First-principles data

monoclinic ordered Al0.5Ga0.5NbO4 (Cm), +1% strain along [001], no Poisson relaxation / r2SCAN / elastic strain energy 1.036 meV per atom / stress along the uniaxial loading direction (positive for tension) 3.103 GPa
rhombohedral Ga2AlB2P5 (R3m), -1% axial strain in the [0001] direction / r2SCAN / V/N 16.7 Å^3/atom
scheelite-type YVO4 (I41/a) / PBEsol / V/N 11.6 Å^3/atom [experimental value: YVO4 (I41/amd): volume = 13.28 Å³/atom (diffraction)]
triclinic Mo2FeTe4 (P-1), with the lattice vectors of Mo2RuTe4 / HSE06 / theoretical bandgap energy 0.68 eV
monoclinic As4Al2NSb5 (Pm), with the lattice vectors of In4Al2NSb5 / v2-sregTM / theoretical bandgap energy 0.00 eV
rhombohedral BaPdCuGa (R3m) / LDA / V/N 21.8 Å^3/atom
orthorhombic KAlZr2O6 (Pmmm) / r2SCAN / ΔH_f -3.11 eV/atom
BaAu2SiS3Se (C2), C2 order with 50% unlike pairs / PBEsol / conduction-band effective mass 0.29 mₑ
tetragonal Mg3NiAu2 (P4/mmm) / PET-OMat-S (machine-learned potential) / lowest Γ-point phonon frequency excluding acoustic modes (imaginary reported as negative) 56.29 cm^-1
tetragonal Cs2PbHgCl6 (P4/mmm), P4/mmm configuration, 33% heteroatomic pairs / HSE06 / total energy with respect to the Fm-3m-ordered phase 6.521 meV per atom
Ir3Pt4Cu (P4/mmm), on the lattice of Co3Pt4Cu / r2SCAN / stiffness matrix element C33 530.8 GPa / stiffness matrix element C44 209.6 GPa / Poisson's ratio (Hill) 0.337 / longitudinal wave speed c_L in a polycrystal 5.345 km/s / polycrystalline shear wave velocity 2.650 km/s / Debye temperature from elastic constants 373.0 K
rhombohedral La2GaTe (R-3m) / SevenNet-l3i5 (machine-learned potential) (remark: doubtful: it relaxed to a cell whose proportions differ from the given one's by over 8%) / V/N 33.5 Å^3/atom
CaSnSb2O8 (C2/m) / r2SCAN / polycrystalline shear wave velocity 3.800 km/s / Debye temperature from elastic constants 544.2 K
rhombohedral CO2 (R-3c), 4 GPa / PET-OMAD-S+D3(BJ) (machine-learned potential) / lowest Γ-point phonon frequency excluding acoustic modes (imaginary reported as negative) 45.95 cm^-1
tetragonal LiFe2B2 (I4/mmm), with the lattice vectors of MgFe2B2 / LDA / net spin moment 0.00 μB per atom
LiCuBi2O2S2 (P-4m2) / r2SCAN+D3(BJ) / strong optical absorption onset E_onset at 10 μm⁻¹ 2.411 eV / R(589 nm) 30.09 % / index of refraction at 589 nm 3.418 / k (589 nm) 0.196 / index of refraction at 193 nm 2.296 / k (193 nm) 2.286